Calculated properties

1. In2CuSn intermetallic (#12): DFT (PBEsol) cell parameter a 5.729 angstrom, length of lattice vector b 3.328 angstrom, cell length c 9.498 angstrom, D_calc 7.853 g cm⁻³, mean nearest-neighbor separation 2.799 angstrom, angle between the a and c axes of the conventional cell 105.8 °
2. Zn6TeS2Se3 (#5): DFT (PBEsol) cell parameter a 12.55 angstrom, length of lattice vector b 5.609 angstrom, cell length c 7.947 angstrom, D_calc 5.135 g cm⁻³, mean nearest-neighbor separation 2.380 angstrom, angle between the a and c axes of the conventional cell 108.4 °
3. ordered CdS0.5Se0.5 (#115): DFT (PBEsol) cell parameter a 4.215 angstrom, cell length c 5.960 angstrom, D_calc 5.267 g cm⁻³, mean nearest-neighbor separation 2.561 angstrom
4. KMn2F7 (potassium manganese fluoride) (#65): PBE+U cell parameter a 6.246 angstrom, length of lattice vector b 12.18 angstrom, cell length c 3.858 angstrom
5. Pb2O3 (lead oxide) (#14), uniaxial [100] strain of +2.4%: DFT (PBEsol) cell parameter a 7.739 angstrom, length of lattice vector b 5.616 angstrom, cell length c 7.772 angstrom, D_calc 9.890 g cm⁻³, mean nearest-neighbor separation 2.186 angstrom, shortest O–neighbor distance in the first coordination shell 2.127 angstrom [experiment: unstrained Pb2O3 (P21/c): density = 10.05 g/cm³ (298 K)]
6. BaGe (barium germanide) (#63): DFT (PBEsol) cell parameter a 5.005 angstrom, length of lattice vector b 12.02 angstrom, cell length c 4.248 angstrom, D_calc 5.459 g cm⁻³, mean nearest-neighbor separation 3.013 angstrom [experiment: a = 5.057, b = 11.942, c = 4.299 Å (on the paper's own axes)]
7. Zr3HfO8 (P4/mmm), at 6 GPa: DFT (r2SCAN) cell parameter a 3.567 angstrom, cell length c 10.09 angstrom, D_calc 7.505 g cm⁻³, mean nearest-neighbor separation 2.183 angstrom, shortest Hf–neighbor distance in the first coordination shell 2.179 angstrom, longest Hf bond length in the first coordination shell 2.179 angstrom
8. Ta2WMoP4 (P3m1): DFT (r2SCAN) cell parameter a 3.276 angstrom, cell length c 13.00 angstrom, D_calc 10.52 g cm⁻³, mean nearest-neighbor separation 2.486 angstrom
9. Rb3NiPb4 intermetallic (#59): DFT (PBE) cell parameter a 7.390 angstrom, length of lattice vector b 13.95 angstrom, cell length c 6.384 angstrom
10. ordered In0.5Ga0.5N (#115): DFT (PBEsol) cell parameter a 3.336 angstrom, cell length c 4.784 angstrom, D_calc 6.628 g cm⁻³, mean nearest-neighbor separation 2.014 angstrom, shortest Ga–neighbor distance in the first coordination shell 1.972 angstrom, longest Ga bond length in the first coordination shell 1.972 angstrom
11. CaCu5-type LaCo5, uniaxial [1-100] strain of -0.5%: DFT (PBEsol) cell parameter a 4.912 angstrom, cell length c 3.930 angstrom, D_calc 8.736 g cm⁻³, mean nearest-neighbor separation 2.491 angstrom, shortest Co–neighbor distance in the first coordination shell 2.416 angstrom, longest Co bond length in the first coordination shell 2.470 angstrom [experiment: unstrained LaCo5 (CaCu5 type, P6/mmm): density = 7.983 g/cm³ (X-ray density); unstrained LaCo5 (P6/mmm): a = 5.105, c = 3.966 Å]
12. Pt2Ni2SiGe3 (#6), uniaxial [010] strain of +2.4%: DFT (PBE) cell parameter a 5.478 angstrom, length of lattice vector b 3.700 angstrom, cell length c 5.978 angstrom, D_calc 10.33 g cm⁻³, mean nearest-neighbor separation 2.423 angstrom, shortest Si–neighbor distance in the first coordination shell 2.342 angstrom
13. GeSe, sheet, +1.5% uniaxial strain along a shortest lattice vector: DFT (PBEsol) cell parameter a 4.000 angstrom, length of lattice vector b 4.023 angstrom, mean nearest-neighbor separation 2.500 angstrom, geometric thickness (center to center of the outermost atoms) 2.651 angstrom, shortest Se–neighbor distance in the first coordination shell 2.500 angstrom, longest Se bond length in the first coordination shell 2.688 angstrom
14. Ca4CI4 (#139): DFT (r2SCAN) cell parameter a 5.422 angstrom, cell length c 18.26 angstrom, D_calc 4.205 g cm⁻³, mean nearest-neighbor separation 2.945 angstrom
15. wurtzite ZnSe (#186): DFT (PBEsol) cell parameter a 3.980 angstrom, cell length c 6.540 angstrom, D_calc 5.345 g cm⁻³, mean nearest-neighbor separation 2.441 angstrom [experiment: a = 3.98, c = 6.53 Å (wurtzite), density = 5.28 g/cm³ (wurtzite)]
16. Ti2CSi (#25): DFT (PBEsol) cell parameter a 2.798 angstrom, length of lattice vector b 2.956 angstrom, cell length c 6.432 angstrom, D_calc 4.241 g cm⁻³, mean nearest-neighbor separation 2.263 angstrom, shortest Ti–neighbor distance in the first coordination shell 2.103 angstrom
17. Li2MnO2F (#9): DFT (PBEsol) cell parameter a 5.062 angstrom, length of lattice vector b 8.741 angstrom, cell length c 5.053 angstrom, D_calc 3.799 g cm⁻³, mean nearest-neighbor separation 1.938 angstrom, angle between the a and c axes of the conventional cell 110.5 °
18. CsRbSnI6 (I-4m2): DFT (PBEsol) cell parameter a 8.163 angstrom, cell length c 11.43 angstrom, D_calc 4.791 g cm⁻³, mean nearest-neighbor separation 3.135 angstrom
19. Mg2ZnO3 (Immm), +1.5% biaxial strain in the (001) plane: DFT (PBEsol) cell parameter a 3.041 angstrom, length of lattice vector b 4.292 angstrom, cell length c 8.895 angstrom, D_calc 4.633 g cm⁻³, mean nearest-neighbor separation 2.116 angstrom, shortest Zn–neighbor distance in the first coordination shell 2.146 angstrom
20. BiInGa2O6 (R3): DFT (PBE) cell parameter a 5.413 angstrom, cell length c 14.69 angstrom, D_calc 7.474 g cm⁻³, mean nearest-neighbor separation 2.047 angstrom
21. In6P5As (C222): DFT (PBEsol) cell parameter a 5.910 angstrom, length of lattice vector b 17.72 angstrom, cell length c 5.910 angstrom, D_calc 4.930 g cm⁻³, mean nearest-neighbor separation 2.551 angstrom
22. Ba4SrMn5O15 (P4/mmm): PBE+U cell parameter a 3.932 angstrom, cell length c 20.44 angstrom
23. RhCuAl4 intermetallic (#97), uniaxial [110] strain of -1%: DFT (PBE) cell parameter a 6.022 angstrom, cell length c 5.071 angstrom, D_calc 4.956 g cm⁻³, mean nearest-neighbor separation 2.568 angstrom, shortest Rh–neighbor distance in the first coordination shell 2.535 angstrom, longest Rh bond length in the first coordination shell 2.593 angstrom
24. TiRuIrAl intermetallic (#99), under biaxial strain of +2.4% in the (110) plane: DFT (PBEsol) cell parameter a 3.048 angstrom, cell length c 6.126 angstrom, D_calc 10.75 g cm⁻³, mean nearest-neighbor separation 2.588 angstrom, shortest Ti–neighbor distance in the first coordination shell 2.569 angstrom, longest Ti bond length in the first coordination shell 3.151 angstrom